DFT results

In substituting for Al in Ga3AlSb4 [Pm] (1 in 4) was studied in r2SCANh, where its computed largest energy gap near the Fermi level equals 0.823 eV and its computed energy gap between occupied and unoccupied states equals 0.823 eV.
The point defect V<sub>Se</sub>[0] (site 1 of 4) in ordered Ga<sub>0.5</sub>Al<sub>0.5</sub>Te<sub>0.5</sub>Se<sub>0.5</sub> [P3m1, #156] (48-atom cell) was studied in HSE06+D3(BJ), where its computed largest energy gap near the Fermi level equals 0.942 eV and its computed energy gap between occupied and unoccupied states equals 0.942 eV.
Within LDA, the point defect In<sub>Si</sub> in SiBiSe<sub>3</sub> [R-3, #148] (1 in 6) is found to have a computed largest energy gap near the Fermi level of 0.300 eV and a computed energy gap between occupied and unoccupied states of 0.000 eV.
Within HSE06, the point defect Al<sub>Mg</sub> in ordered Mg<sub>0.25</sub>Cd<sub>0.75</sub>S [P-4m2, #115] (1 in 4) is found to have a computed largest energy gap near the Fermi level of 2.332 eV and a computed energy gap between occupied and unoccupied states of 0.000 eV.
Within HSE06, ordered HfSn<sub>0.5</sub>Ge<sub>0.5</sub>O<sub>4</sub> [Pmmm, #47] is found to have a computed largest energy gap near the Fermi level of 3.399 eV and a computed energy gap between occupied and unoccupied states of 3.399 eV.
The point defect Sn<sub>Bi</sub> in Ca<sub>4</sub>BiTe<sub>2</sub>I [I4/mmm, #139] (1 in 4) was studied in HSE06 (remark: doubtful: the cells may be in different spin or electronic states, so their differences needn't come from the stated change), where its computed largest energy gap near the Fermi level equals 0.911 eV and its computed energy gap between occupied and unoccupied states equals 0.000 eV.
Within HSE06, the point defect Sc<sub>Zr</sub> in ZrSnS<sub>4</sub> [P2<sub>1</sub>, #4] (1 in 4) is found to have a computed largest energy gap near the Fermi level of 1.480 eV and a computed energy gap between occupied and unoccupied states of 0.000 eV.
Within HSE06, Al<sub>4</sub>CN<sub>2</sub>O [I-42m, #121] is found to have a computed largest energy gap near the Fermi level of 3.018 eV and a computed energy gap between occupied and unoccupied states of 3.018 eV.
The point defect Zr<sub>Zn</sub> in ilmenite-type ZnGeO<sub>3</sub> (1 in 8) was studied in r2SCAN, where its computed largest energy gap near the Fermi level equals 2.109 eV and its computed energy gap between occupied and unoccupied states equals 1.209 eV.
Within r2SCAN+D3(BJ), MgCd<sub>2</sub>Zn<sub>3</sub>Te<sub>6</sub> [Cm, #8] is found to have a computed largest energy gap near the Fermi level of 1.457 eV and a computed energy gap between occupied and unoccupied states of 1.457 eV.
Within DD-RSH-CAM, the point defect V<sub>Se</sub>[0] (site 5 of 6) in MgCd<sub>2</sub>Zn<sub>3</sub>Se<sub>6</sub> [P3m1, #156] (36-atom cell) is found to have a computed largest energy gap near the Fermi level of 2.084 eV and a computed energy gap between occupied and unoccupied states of 2.084 eV.
Within PBE0, Cd<sub>3</sub>Zn<sub>3</sub>S<sub>5</sub>Se [P1, #1] is found to have a computed largest energy gap near the Fermi level of 2.808 eV and a computed energy gap between occupied and unoccupied states of 2.808 eV.
The point defect As<sub>Se</sub>[0] in a sheet of Te<sub>2</sub>As<sub>2</sub>Se (60-atom cell) was studied in HSE06 (remark: doubtful: the k-mesh, or the interpolation on it, may be too coarse), where its computed largest energy gap near the Fermi level equals 1.061 eV.
The point defect V<sub>S</sub>[0] in MnS<sub>2</sub>O<sub>6</sub>F<sub>2</sub> [P-3, #147] (33-atom cell) was studied in vdW-DF-cx (remark: doubtful), where its computed largest energy gap near the Fermi level equals 0.611 eV and its computed energy gap between occupied and unoccupied states equals 0.364 eV.
The point defect Sb<sub>Mg</sub> in MgZn<sub>5</sub>SeTe<sub>5</sub> [P3m1, #156] (1 in 4) was studied in HSE06, where its computed largest energy gap near the Fermi level equals 0.965 eV, its computed energy gap between occupied and unoccupied states equals 0.049 eV, its total magnetization of the cell equals 1 μ_B and its largest on-site spin moment equals 0.451 μ_B.
When Cu2ZnGeS4 (I-4) is measured, the band gap is 2.11 eV (10 K, optical transmission). Within r2SCANh, kesterite CZGS is found to have a computed largest energy gap near the Fermi level of 1.721 eV and a computed energy gap between occupied and unoccupied states of 1.721 eV.